Simulation summary

Q: What does r2SCAN+rVV10 give for AsS (P63/mmc)?
A: The density of electronic states g(E) within roughly 0.2 eV on either side of the Fermi level is 0.433 states/eV per atom and the mean Fermi speed is 9.434 10⁵ m/s.

Task: estimate the r²SCAN result for tetragonal Ta3Si5 (P4/mmm, tetragonal) (pressurized to 10 GPa).
Answer: unit-cell parameter a 3.936 Å, lattice parameter c 7.305 Å, calculated density 10.03 g/cm3, average nearest-neighbor distance 2.673 Å, shortest Ta nearest-neighbour distance 2.661 Å and maximum first-shell Ta–neighbour separation r_max 2.783 Å

Task: estimate the r2SCAN+D3(BJ) result for monoclinic InTe (C2/m, monoclinic).
Answer: theoretical E_gap 0.36 eV
In experiments on InTe (tetragonal TlSe-type, I4/mcm), the band gap is 0.4 eV (77 K, scanning tunnelling spectroscopy).

Q: What does GGA-PBEsol give for tetragonal RhPd (P4/mmm, tetragonal) (with the lattice vectors of CoPd)?
A: The average nearest-neighbor distance is 2.618 Å and the average distance from the Rh site to its 12 nearest neighbors is 2.622 Å.

Q: What does GGA-PBE give for monoclinic EuZnAlP2 (P21/m, monoclinic) (uniaxial strain ε = +2.25% along [010])?
A: The maximum first-shell Zn–neighbour separation r_max is 2.553 Å and the strain averaged over the two transverse directions is -0.631 %.

Q: What does r²SCAN give for rhombohedral YSc2InN4 (R-3m, rhombohedral) (-3.6% strain along the [0001] axis, no transverse cell relaxation)?
A: The electron effective mass m* is 0.42 m_e.

Task: estimate the revPBE+D3(BJ) result for tetragonal RbAgO (I4/mmm, tetragonal) (biaxial ε∥ = -0.5%, (001) plane).
Answer: theoretical minimum direct energy gap 1.629 eV

Q: What does SevenNet-0 (machine-learned potential) give for cubic CoPtAl (F-43m, cubic)?
A: The formation energy from the elements is -0.23 eV atom⁻¹.